Calculated properties

| Crystal | Symmetry | Case | Method | Theoretical smallest direct gap [eV] | measured |
|---|---|---|---|---|---|
| 4H-tin disulfide | - | sheet, 2-layer-thick film | hybrid DFT (HSE06) | 2.502 | bulk SnS2 (P-3m1): smallest direct gap = 2.88 eV (optical measurement) |
| 6H-cadmium iodide | P-3m1 | sheet, 3-layer-thick film | DFT (PBE) | 2.378 | CdI2 (P63mc): smallest direct gap = 3.8 eV (at an unstated temperature, by optical reflectivity, on a single crystal) |
| orthorhombic germanium selenide | - | sheet, 3-layer-thick film | HSE06@PBE | 1.362 | GeSe (Pnma): smallest direct gap = 1.52 eV (nanostructure, 4 layers, diffuse reflectance) |
| BiSbSeTe2 | R3m | sheet, layer number N = 1 | hybrid DFT (HSE06) | 1.336 | - |
| wurtzite boron phosphide | - | (10-10) facet, 5.5 Å thick | HSE06@PBE | 2.531 | BP (F-43m): smallest direct gap = 4.25 eV (film, photo- and electroreflectance) |
| AlAsN2O | Cc | (010) facet, 5.8 Å thick | DFT (PBEsol) | 1.811 | - |
| ordered GaAs0.5Sb0.5 | - | (11-20) film, approx. thickness: 8 Å, orientation: {110} (parent cubic basis), substitution: P for outermost As | HSEsol | 1.538 | - |
| brizziite (sodium antimonate) | - | (11-20) facet, 8.0 Å thick | hybrid DFT (HSE06) | 3.633 | bulk NaSbO3 (ilmenite, R-3): band gap = 3.6 eV |